crystal  space group  experiment  method  volume [Å³ per atom]
Sc4CoNi2  I4/mmm  -  r²SCAN  17
Na2Ni3(PO4)2(OH)2  C2/m  -  r2SCAN+U  10
SrCuF4  I4/mcm  volume = 14.16 Å³/atom (diffraction)  r2SCAN+U  14
V$_{4}$SiSb$_{2}$  I4/mcm, no. 140  -  r²SCAN  17
CaAl2Si2-type BaMg2As2  P-3m1  -  r²SCAN  27
Fe$_{6}$Ge$_{2}$B  P$\bar{6}$2m, no. 189  -  r²SCAN  11
Ca$_{3}$Zr$_{2}$O$_{7}$  Cmcm, no. 63  -  r²SCAN  14
In3VO6  R-3  -  r2SCANh  12